Q: What does HSEsol give for Al₅MgSc₄(1 0 1) surface (space group P4/mmm) (film thickness 6.2 Å)?
A: The calculated energy gap is 0.00 eV.

Q: What does M08-HX give for HgSeTe₇Zn₇ (space group Pm)?
A: The calculated largest energy gap near the Fermi level is 4.027 eV and the calculated gap between the highest occupied and lowest unoccupied levels is 4.027 eV.

Q: What does DFT (PBEsol) give for GaLa₃O(1 1 0) surface (space group C2/m) (film thickness 12.4 Å)?
A: The E_surf is 0.92 J/m².

Q: What does PET-OMat-S+D3(BJ) (machine-learned potential) give for a nanosheet of MgO₄Sn₃ (space group I4mm) (1-layer)?
A: The cleavage energy Ecl is 0.67 J/m².

Q: What does DFT (PBEsol) give for Al replacing Ge (site 2 of 2) in GePd₂ (space group P31m) (1 out of 9)?
A: The energy of substitution is -0.64 eV.

Task: estimate the SOGGA result for Cr replacing Te in paratellurite (tellurium(IV) oxide) (1 out of 8).
Answer: total spin magnetic moment of the cell 2.001 μB and largest local magnetic moment (spin contribution) 1.713 μB

Q: What does r2SCAN meta-GGA give for Pt₂Se₆Sn (space group P-31m) (remark: doubtful: it includes the strain energy of another functional's geometry)?
A: The ΔEf is -0.46 eV per atom.

Task: estimate the HSE06 hybrid DFT result for SrPd2GeP (space group I4mm).
Answer: density of electronic states g(E) within roughly 0.4 eV on either side of the Fermi level 0.353 states/eV per atom

Q: What does r2SCAN+SOC give for Pt₄Ru₅(1 1 0) surface (space group I4/mmm) (film thickness 11.5 Å)?
A: The density of electronic states g(E) within roughly 0.2 eV on either side of the Fermi level is 0.983 states/eV per atom.

Task: estimate the r2SCAN meta-GGA result for a neutral Mo monovacancy in FeMoV₆ (space group P4/mmm) (calculated in a cell of 32 atoms).
Answer: average outward breathing displacement of the defect's nearest neighbours -0.112 Å and greatest distance moved by any host atom 0.112 Å

Q: What does r2SCAN+SOC give for a neutral Ir monovacancy in InIr₂Sc (space group P4/mmm) (calculated in a cell of 32 atoms)?
A: The density of electronic states g(E) within roughly 0.4 eV on either side of the Fermi level is 0.288 states/eV per atom.

Task: estimate the HSE06 hybrid DFT result for Hf substituting for Zr (5-fold site) in Zr4N3 (space group P-1) (1 in 16) (remark: doubtful: it includes the strain energy of another functional's geometry).
Answer: energy of substitution 0.13 eV

Task: estimate the r2SCAN meta-GGA result for fcc cobalt metal(1 1 1) surface (film thickness 4.0 Å) (remark: doubtful).
Answer: magnetic moment per atom 1.82 Bohr magnetons per atom

Q: What does r2SCAN meta-GGA give for Fe₃S (space group I-4)?
A: The magnetic moment per atom is 1.73 Bohr magnetons per atom.

Q: What does r2SCAN meta-GGA give for Co₂HfSi₂V (space group Pmn2₁)?
A: The density ρ is 8.592 g/cm³, the avg. NN distance rNN is 2.367 Å, the a-axis lattice constant is 3.653 Å, the length of lattice vector b is 6.156 Å, the lattice parameter c is 6.934 Å and the avg. distance from Hf to its 16 NNs is 2.879 Å.

Q: What does r2SCAN meta-GGA give for a (100) film of LaAg2Zn2 (about 8 Å thick (on the ordered crystal's own axes), with Cu for the outermost Ag) (remark: doubtful)?
A: The density of electronic states g(E) within roughly 0.2 eV on either side of the Fermi level is 0.539 states/eV per atom.

Q: What does GAM give for P replacing O (next to 1 Ag and 3 Ga) in Ag₂GaInO₄ (space group P-3m1) (1 out of 16)?
A: The total spin magnetic moment of the cell is 1 μB and the largest local magnetic moment (spin contribution) is 0.268 μB.

Q: What does DFT-LDA give for Pd₃Pt₄(1 0 0) surface (space group Immm) (film thickness 6.9 Å)?
A: The calculated energy gap is 0.00 eV.

Task: estimate the DFT (PBEsol) result for IrRhTi₄(1 0 1) surface (space group P4/mmm) (film thickness 11.6 Å).
Answer: density of electronic states g(E) within roughly 0.2 eV on either side of the Fermi level 0.797 states/eV per atom

Q: What does PET-MAD-S 1.6+D3(BJ) (machine-learned potential) give for copper aluminium ditelluride (CuAlTe₂) (space group Pm)?
A: The ΔEf is -0.35 eV per atom.

Q: What does HSE06 hybrid DFT give for ScMn3S4 (space group Pm-3m) (remark: not the ground state; doubtful: it includes the strain energy of another functional's geometry)?
A: The ΔEf is -1.33 eV per atom.

Task: estimate the DFT-LDA result for Cu₂NbZn₃ (space group P4/mmm).
Answer: density of electronic states g(E) within roughly 0.2 eV on either side of the Fermi level 0.379 states/eV per atom

Q: What does HSE06 hybrid DFT give for Sb substituting for Cu in ilmenite-type CuVO3 (space group R-3) (1 in 8) (remark: doubtful: it includes the strain energy of another functional's geometry)?
A: The energy of substitution is -0.43 eV.

Q: What does r2SCAN meta-GGA give for NiRhSb₂Ti₂ (space group R3m)?
A: The density of electronic states g(E) within roughly 0.2 eV on either side of the Fermi level is 0.774 states/eV per atom.

Task: estimate the PBEsol+DMFT result for TaNbW6 (space group P4/mmm).
Answer: highest long-lived on-site d-electron moment in the paramagnetic (PM) phase 0.000 μB and maximum instantaneous local moment of a d shell 1.692 μB

Q: What does DFT (PBEsol) give for GaMgPt₂ (space group Fmmm)?
A: The elastic Debye temperature θD is 309.6 K.

Task: estimate the DFT (PBEsol) result for Mn substituting for Bi in La4BiAs2Se (space group P2/m) (1 in 4).
Answer: density of electronic states g(E) within roughly 0.4 eV on either side of the Fermi level 0.463 states/eV per atom, spin polarisation in the vicinity of the Fermi level -14.14 %, total spin magnetic moment of the cell 3.961 μB and largest local magnetic moment (spin contribution) 3.848 μB

Task: estimate the DFT (PBEsol) result for In substituting for Pb (site 2 of 2) in Pb6Se5 (space group C2/m) (1 in 18).
Answer: density of electronic states g(E) within roughly 0.4 eV on either side of the Fermi level 0.252 states/eV per atom

Task: estimate the DFT-LDA result for cubic perovskite BaNbO₃ (space group Pm-3m) (remark: doubtful).
Answer: density of electronic states g(E) within roughly 0.4 eV on either side of the Fermi level 0.284 states/eV per atom

Q: What does DFT (PBEsol) give for Al₄CoNi₄Ti (space group Cm)?
A: The density of electronic states g(E) within roughly 0.2 eV on either side of the Fermi level is 0.488 states/eV per atom, the shear modulus (VRH average) is 82.79 GPa, the Young's modulus (Voigt–Reuss–Hill average) is 215.1 GPa, the polycrystalline Poisson's ratio ν (Hill average) is 0.299, the polycrystalline longitudinal sound velocity is 6.787 km s⁻¹ and the S-wave velocity of the polycrystalline material is 3.636 km s⁻¹.

When undoped Lu2Si2O7 (C2/m) is measured, the optical gap is 7.15 eV (10 K, exciton peak in synchrotron VUV luminescence excitation).
Q: What does HSE06 hybrid DFT give for Re replacing Si in β-lutetium disilicate (1 out of 6)?
A: The calculated largest energy gap near the Fermi level is 2.915 eV, the calculated gap between the highest occupied and lowest unoccupied levels is 2.178 eV and the total spin magnetic moment of the cell is 1 μB.

Task: estimate the HSE12s result for InV₂ (space group I4/mmm).
Answer: calculated energy gap 0.00 eV